DFT results

compound & space group & case & expt. & theory & result \\
\hline
orthorhombic Pt4Co2Ge3 & Amm2, #38 & biaxial ε∥ = -0.5%, (001) plane & - & GGA-PBE & lattice parameter a 3.657 Å; b-axis length 10.86 Å; c-axis lattice parameter 6.602 Å; crystallographic density Dx 14.14 g/cm^3; nearest-neighbor distance averaged over all atoms 2.436 Å; minimum first-shell distance around Ge 2.371 Å \\
Ta2NbVO10 & Pm & -1% biaxial strain in the (100) plane & - & r²SCAN & lattice parameter a 3.951 Å; b-axis length 3.742 Å; c-axis lattice parameter 12.57 Å; crystallographic density Dx 5.947 g/cm^3; nearest-neighbor distance averaged over all atoms 1.822 Å; minimum first-shell distance around V 1.599 Å \\
hexagonal ordered Mg0.5Zn0.5Se & P63mc, #186 & - & - & DFT-LDA & lattice parameter a 4.042 Å; c-axis lattice parameter 13.29 Å; crystallographic density Dx 4.373 g/cm^3; nearest-neighbor distance averaged over all atoms 2.448 Å; minimum first-shell distance around Se 2.417 Å; distance from selenium to the furthest atom in its first coordination sphere 2.554 Å \\
monoclinic ordered Hf0.5Zr0.5MoC2 & C2/m, #12 & biaxial ε∥ = -0.8%, (001) plane & - & GGA-PBEsol & lattice parameter a 10.43 Å; b-axis length 3.128 Å; c-axis lattice parameter 5.507 Å; crystallographic density Dx 9.569 g/cm^3; nearest-neighbor distance averaged over all atoms 2.189 Å; minimum first-shell distance around Mo 2.157 Å \\
tetragonal CuGe2Zn3O6 & P4mm, #99 & at p = 1.5 GPa & - & rev-vdW-DF2 & lattice parameter a 3.850 Å; c-axis lattice parameter 10.91 Å; crystallographic density Dx 5.144 g/cm^3; nearest-neighbor distance averaged over all atoms 2.026 Å; minimum first-shell distance around O 1.957 Å; distance from oxygen to the furthest atom in its first coordination sphere 2.153 Å \\
hexagonal SrNi9P5 & P63/mmc, #194 & - & - & GGA-PBE & lattice parameter a 6.500 Å; c-axis lattice parameter 10.78 Å \\
monoclinic zinc hexafluorostannate & Pm, #6 & biaxial ε∥ = -1%, (100) plane & - & PBE+D3(BJ) & lattice parameter a 4.193 Å; b-axis length 5.608 Å; c-axis lattice parameter 4.888 Å; crystallographic density Dx 4.716 g/cm^3; nearest-neighbor distance averaged over all atoms 1.949 Å; minimum first-shell distance around Sn 1.963 Å \\
Ru2Pt & R32 & - & - & GGA-PBEsol & lattice parameter a 4.704 Å; c-axis lattice parameter 13.03 Å; crystallographic density Dx 15.86 g/cm^3; nearest-neighbor distance averaged over all atoms 2.676 Å \\
HfZr2TiO8 & P-42m & at 5 GPa & - & GGA-PBEsol & lattice parameter a 5.003 Å; c-axis lattice parameter 5.014 Å; crystallographic density Dx 7.102 g/cm^3; nearest-neighbor distance averaged over all atoms 1.984 Å; minimum first-shell distance around Zr 2.071 Å; distance from zirconium to the furthest atom in its first coordination sphere 2.302 Å \\
hexagonal ordered InSe0.5S0.5 & P-6m2, #187 & P-6m2 atomic arrangement with 33% mixed pairs & - & PBE+D3(BJ) & lattice parameter a 3.956 Å; c-axis lattice parameter 16.48 Å; crystallographic density Dx 5.067 g/cm^3; nearest-neighbor distance averaged over all atoms 2.598 Å \\
double perovskite Ca2MnReO6 & P21/c & - & a = 5.434, b = 5.628, c = 7.761 Å (monoclinic double perovskite, 300 K, thermal neutron powder diffraction, on the paper's own axes) & PBE+U & lattice parameter a 5.471 Å; b-axis length 5.710 Å; c-axis lattice parameter 9.555 Å; β (conventional cell) 124.7 ° \\
orthorhombic PtCuSn2 & Pnnm, #58 & biaxial ε∥ = -3%, (001) plane & - & GGA-PBE & lattice parameter a 5.135 Å; b-axis length 6.896 Å; c-axis lattice parameter 4.398 Å; crystallographic density Dx 10.58 g/cm^3; nearest-neighbor distance averaged over all atoms 2.643 Å; minimum first-shell distance around Pt 2.568 Å \\